Simulation summary

calcite-type VBO<sub>3</sub> was studied in revPBE, where its atomic volume equals 9.3 Å³/atom. Measurements on it find a volume of 8.64 Å³/atom (diffraction). Ba9SrTi10O30 [P4] was studied in HSE06+D3, where its high-frequency dielectric constant equals 5.14. orthorhombic LiGaSe<sub>2</sub> was studied in BLYP, where its cell parameter a equals 7.085 Å, its cell parameter along the b axis equals 8.451 Å and its lattice constant c equals 6.783 Å. As measured, it has a = 6.832, b = 8.237, c = 6.535 Å (diffraction, on the paper's own axes). L21 Ru<sub>2</sub>VSi was studied in B3LYP, where its V spin magnetic moment m<sub>s</sub> equals 1.04 μB. Eu1 K1 S4 Si1 [P2<sub>1</sub>] was studied in optB86b-vdW, where its cell parameter a equals 6.512 Å, its cell parameter along the b axis equals 6.506 Å, its lattice constant c equals 8.590 Å and its angle between the a and c axes equals 108.20 deg. tetragonal BaC<sub>2</sub> was studied in rev-vdW-DF2, where its cell parameter a equals 4.338 Å and its lattice constant c equals 7.207 Å. When it is measured, a = 4.4, c = 7.06 Å (C11 type). In1 Na1 Te2 [I4/mcm] was studied in GGA-PBE, where its ΔE<sub>f</sub> equals -0.58 eV per atom. Within r2SCAN+D4, K1 Nb3 O8 [Cmcm] is found to have a highest Γ-point phonon frequency including LO-TO splitting of 1005 cm⁻¹. Within vdW-DF-cx, Ni5 Pr1 [P6/mmm] is found to have an atomic volume of 13.7 Å³/atom. Measurements on it find a volume of 14.17 Å³/atom (diffraction). Al6 Ca4 O16 W1 [I-43m] was studied in DFT-LDA, where its modulus of elasticity in shear (isotropic) equals 33.4 GPa, its isotropic Young's modulus equals 89.5 GPa, its isotropic Poisson ratio ν equals 0.338, its elastic stiffness coefficient c<sub>11</sub> equals 114 GPa, its elastic stiffness coefficient c<sub>12</sub> equals 81.0 GPa and its elastic stiffness coefficient c<sub>13</sub> equals 81.0 GPa. 1T-VSe2 [P-3m1] was studied in r2SCAN+rVV10, where its cohesive energy E<sub>coh</sub> equals 4.29 eV per atom. HfRh [Pm-3m] was studied in rVV10, where its cell parameter a equals 3.291 Å. As measured, it has a = 3.227 Å (experimental value quoted from Pearson's Handbook). B2 CsI was studied in HSE06+D3, where its modulus of elasticity in shear (isotropic) equals 9.29 GPa, its isotropic Young's modulus equals 22.9 GPa, its isotropic Poisson ratio ν equals 0.230, its elastic stiffness coefficient c<sub>11</sub> equals 26.7 GPa, its elastic stiffness coefficient c<sub>12</sub> equals 7.8 GPa and its elastic stiffness coefficient c<sub>13</sub> equals 7.8 GPa. In experiments on it, the shear modulus is 7.2 GPa, the Young's modulus is 18 GPa, the Poisson's ratio is 0.26 (CsCl type), the C11 is 24.62 GPa (CsCl type, single crystal, 286 K, adiabatic) and the C12 is 6.61 GPa (CsCl type, single crystal, 298 K). Cs1 O6 Sc1 Se2 [Pnma] (r²SCAN-relaxed geometry) was studied in LC-ωPBE, where its calculated minimum direct band gap equals 11.42 eV. In the lab, Cs1 O6 Sc1 Se2 (Pnma) shows an optical gap of 5.2 eV (298 K, UV-vis diffuse reflectance). cubic perovskite CsCaCl<sub>3</sub> (cell and ions relaxed in r2SCAN+rVV10) was studied in G0W0 from HSE06, where its calculated band-gap energy equals 8.75 eV. rock salt NaBr was studied in vdW-DF2, where its cell parameter a equals 6.045 Å. Measurements on it find a = 5.96 Å (cubic, single crystal).